{"formula": "NiAs-type barium oxide", "case": "-2% biaxial strain in the (10-10) plane", "xc": "r²SCAN", "minimum optical phonon frequency ω_min at the Γ point (imaginary modes negative) [cm^-1]": 84.59, "average lattice thermal conductivity at 300 K [W/mK]": 5.507, "κL perpendicular to c at 300 K [W/mK]": 5.272, "κL,c(300 K) [W/mK]": 5.978, "isotropic average of the lattice thermal conductivity tensor at 300 K in the absence of isotopic disorder [W/mK]": 5.524, "measured": "unstrained BaO (Fm-3m): thermal conductivity 2.3 W/(m K) (300 K), thermal conductivity 3 W/(m K) (ceramic, 298 K)"}
{"formula": "zircon-type lutetium phosphate", "sg": "I41/amd, tetragonal", "case": "at 4 GPa", "xc": "PBEsol", "minimum optical phonon frequency ω_min at the Γ point (imaginary modes negative) [cm^-1]": 96.29, "average lattice thermal conductivity at 300 K [W/mK]": 17.00, "κL perpendicular to c at 300 K [W/mK]": 15.91, "κL,c(300 K) [W/mK]": 19.16, "isotropic average of the lattice thermal conductivity tensor at 300 K in the absence of isotopic disorder [W/mK]": 17.01, "measured": "LuPO4 (I41/amd) at ambient pressure: thermal conductivity 11.97 W/(m K) (polycrystal, 98% dense, 293 K, from thermal diffusivity and specific heat)"}
{"formula": "rhombohedral double perovskite Ba2BiTaO6", "case": "at 5 GPa", "xc": "PBEsol", "minimum optical phonon frequency ω_min at the Γ point (imaginary modes negative) [cm^-1]": 24.40, "ε∞ (isotropic average)": 5.692, "direction-averaged n(0)": 2.386, "optical anisotropy Δn (ne − no)": -0.031}
{"formula": "Hf3Ru", "sg": "Immm", "xc": "SevenNet-l3i5 (machine-learned potential)", "minimum optical phonon frequency ω_min at the Γ point (imaginary modes negative) [cm^-1]": 45.89}
{"formula": "Zr2SnSe3Te3", "sg": "P3m1, trigonal", "xc": "r2SCAN+rVV10", "minimum optical phonon frequency ω_min at the Γ point (imaginary modes negative) [cm^-1]": 14.60}
{"formula": "MoRuAg", "sg": "I4mm", "xc": "PET-OMAD-S (machine-learned potential)", "minimum optical phonon frequency ω_min at the Γ point (imaginary modes negative) [cm^-1]": 111.3}
{"formula": "YZnGa2", "sg": "P4/mmm, tetragonal", "xc": "SevenNet-0 (machine-learned potential)", "minimum optical phonon frequency ω_min at the Γ point (imaginary modes negative) [cm^-1]": 19.75}
{"formula": "ordered RhBiSe0.75S0.25", "sg": "R3, rhombohedral", "case": "+0.8% uniaxial strain along [11-20]", "xc": "PBEsol", "minimum optical phonon frequency ω_min at the Γ point (imaginary modes negative) [cm^-1]": 75.11}
{"formula": "D022 WNi3", "case": "at 5 GPa", "xc": "HSE06", "minimum optical phonon frequency ω_min at the Γ point (imaginary modes negative) [cm^-1]": 183.6}
{"formula": "Y3AuZn2", "sg": "P-3m1, trigonal", "xc": "PBEsol", "minimum optical phonon frequency ω_min at the Γ point (imaginary modes negative) [cm^-1]": 45.43, "ab-plane electron-phonon resistivity at 300 K [μΩ cm]": 50.48, "phonon resistivity ρph parallel to c at T = 300 K [μΩ cm]": 84.73, "electron-phonon coupling parameter": 0.480, "300 K electron mean free path [nm]": 3.222}
{"formula": "La4N2S3", "sg": "C2/c, monoclinic", "xc": "r²SCAN", "minimum optical phonon frequency ω_min at the Γ point (imaginary modes negative) [cm^-1]": 69.50, "ε∞ (isotropic average)": 6.323, "direction-averaged n(0)": 2.515}
{"formula": "GdTaSbO", "sg": "P4/nmm, tetragonal", "xc": "SevenNet-l3i5 (machine-learned potential)", "minimum optical phonon frequency ω_min at the Γ point (imaginary modes negative) [cm^-1]": 34.38}